[DFT (PBEsol)] Rb2AgSb [Cmcm] (remark: doubtful): direction-averaged optical dielectric constant = 7.026, polarization-averaged long-wavelength refractive index = 2.651
[DFT (PBEsol)] rhombohedral Mg6As2PBr3 [R32] (remark: doubtful): direction-averaged optical dielectric constant = 6.492, polarization-averaged long-wavelength refractive index = 2.548
[DFT (PBEsol)] trigonal B6AsN5 [P31m]: direction-averaged optical dielectric constant = 5.875, polarization-averaged long-wavelength refractive index = 2.424, ne − no = 0.056
[DFT (PBEsol)] wurtzite MgTe: direction-averaged optical dielectric constant = 5.574, polarization-averaged long-wavelength refractive index = 2.361, ne − no = 0.027
[DFT (PBEsol)] orthorhombic ScAlN2 [Pmm2] (remark: doubtful): direction-averaged optical dielectric constant = 8.302, polarization-averaged long-wavelength refractive index = 2.881
[DFT (PBEsol)] monoclinic InGaAl2O6 [Cm]: direction-averaged optical dielectric constant = 3.734, polarization-averaged long-wavelength refractive index = 1.932
[DFT (PBE)] monoclinic In3AlGa2N6 [C2/m] (remark: doubtful): direction-averaged optical dielectric constant = 9.268
[DFT (PBE)] orthorhombic Sc3AlGaN5 [Imm2] (remark: doubtful): direction-averaged optical dielectric constant = 9.040, polarization-averaged long-wavelength refractive index = 3.007
[DFT (PBEsol)] trigonal Pb2GeSi3C6 [P31m]: direction-averaged optical dielectric constant = 9.468, polarization-averaged long-wavelength refractive index = 3.077
[DFT (PBEsol)] Li2TaNbO6 [R3]: direction-averaged optical dielectric constant = 4.372
[DFT (PBEsol)] Zr3Si3N8 [Pm]: direction-averaged optical dielectric constant = 6.175, polarization-averaged long-wavelength refractive index = 2.485
[DFT (PBEsol)] tetragonal HfTiO4 [I-4m2]: direction-averaged optical dielectric constant = 5.414
[DFT (PBE)] cubic KNaTaNbO6 [F-43m]: direction-averaged optical dielectric constant = 5.815, polarization-averaged long-wavelength refractive index = 2.411, ne − no = 0.000
[DFT (PBE)] 2H-GaP (remark: doubtful): direction-averaged optical dielectric constant = 10.34, polarization-averaged long-wavelength refractive index = 3.216 [lab value: GaP (F-43m): refractive index = 3.31 (typical value); GaP (zincblende, F-43m): electronic permittivity = 9.11 (300 K, derived from refractive index data)]
[DFT (PBEsol)] tetragonal Na2TaNbO6 [P4/mmm]: direction-averaged optical dielectric constant = 5.704, polarization-averaged long-wavelength refractive index = 2.388
[PBEsol+D3(BJ)] AlAs (remark: doubtful): direction-averaged optical dielectric constant = 9.396, polarization-averaged long-wavelength refractive index = 3.065 [lab value: electronic permittivity = 8.16, refractive index = 3.2 (300 K)]